With r2SCAN, we obtain for InSc4YN6 (space group Amm2) a volume of 14.3 Å³/atom. With PET-OMat-S+D3(BJ) (machine-learned potential), we obtain for Y3InN4 (space group R-3m) (+2.4% biaxial strain in the (0001) plane) an energy relative to the unstrained cell of 17.51 meV/atom and a mean in-plane stress, positive in tension of 8.057 GPa. Calculations on nichromite (nickel chromite) with PBE yield a density of states within about 0.4 eV of the Fermi level of 0.509 states/eV per atom, a spin polarisation near the Fermi level of 99.72 % and a largest spin moment on one atom of 2.313 μB. As measured, NiCr2O4 (Fddd) has an ordered moment of 1.83 μB (for Ni, 2 K, neutron powder diffraction). With GLLB-SC, we obtain for a nanosheet of BiSb3Te6 a calculated smallest direct gap of 1.522 eV. With PBEsol, we obtain for Co6FeMn (space group P4/mmm) (+1.6% biaxial strain in the (110) plane) (remark: doubtful) a lattice constant a of 3.475 Å, a lattice constant c of 7.059 Å, a density of 9.049 g/cm³, a mean distance to the nearest neighbour of 2.428 Å, a shortest distance from Co to its first shell of neighbours of 2.428 Å and a longest distance from Co to its first shell of neighbours of 2.496 Å. Calculations on Ru4SiGe3 (space group Pm) (at 6 GPa) with PBE yield a density of states within about 0.2 eV of the Fermi level of 0.748 states/eV per atom. Calculations on Pb2ZrTiO6 (space group P4mm) with vdW-DF-cx yield an energy relative to the Pmm2 structure of -9.56 meV/atom. With SevenNet-l3i5 (machine-learned potential), we obtain for TaRuSr2O6 (space group P4/mmm) a volume of 13.1 Å³/atom. Calculations on PtAl2 (space group P4/mmm) with PBEsol yield a density of states within about 0.2 eV of the Fermi level of 0.415 states/eV per atom and a mean Fermi velocity of 8.023 10⁵ m/s. With LDA, we obtain for HgZn3S4 (space group Pm) (at 4.5 GPa) a volume of 19.4 Å³/atom. With r2SCAN, we obtain for HfGeZrTiO8 (space group I-4) (+2.4% biaxial strain in the (001) plane) a strain normal to the (001) plane of -1.746 %. Calculations on a nanosheet of SnHfTe4 with PBE (remark: doubtful) yield a density of states within about 0.2 eV of the Fermi level of 0.315 states/eV per atom.